r2SCAN meta-GGA run on CoO36Y17Zr6 in P1, No. 1 (remark: the magnetic order is undecided) finished: net moment = 0.00 μB/atom
r2SCAN+rVV10 run on C64O64Ru15Zn in C2/m, No. 12 finished: net moment = 0.00 μB/atom
r2SCAN meta-GGA run on RbCO in I4/mmm finished: net moment = 0.00 μB/atom
r2SCAN+rVV10 run on Bi2K4O5 in P-1, No. 2 finished: net moment = 0.00 μB/atom
r2SCAN meta-GGA run on Al3CaMg in I-4m2, No. 119 finished: net moment = 0.00 μB/atom
r2SCAN meta-GGA run on CaSn in Cmcm, No. 63 finished: net moment = 0.00 μB/atom
r2SCAN meta-GGA run on FGd4Na5O16Si4 in I-4, No. 82 (remark: the magnetic order is undecided) finished: net moment = 0.00 μB/atom
r2SCAN meta-GGA run on RaGd2O4 in Pnma finished: net moment = 0.00 μB/atom
r2SCAN meta-GGA run on LiSr2Si3 in Fddd finished: net moment = 0.00 μB/atom
r2SCAN+rVV10 run on AgZnInTe3 in C222 finished: net moment = 0.00 μB/atom
r2SCAN+rVV10 run on Hg7Te16Tl16W in Cm, No. 8 finished: net moment = 0.00 μB/atom
HSEsol run on BaGeHgTe4 in Ama2, No. 40 finished: net moment = 0.00 μB/atom
HSE06 hybrid DFT run on MgFe2O4 in Imma finished: net moment = 0.00 μB/atom; vs observed: MgFe2O4 (alloy, Fd-3m): saturation moment per atom = 0.1765 μB (91% dense, 10 K, M-H loops to 90 kOe)
r2SCAN meta-GGA run on MnCuAs in Pnma finished: net moment = 0.00 μB/atom
r2SCAN+U run on La2Ni2O5 in C2/c, No. 15 finished: net moment = 0.00 μB/atom
optB86b-vdW run on Bi4CdTe7 in P-3m1 finished: net moment = 0.00 μB/atom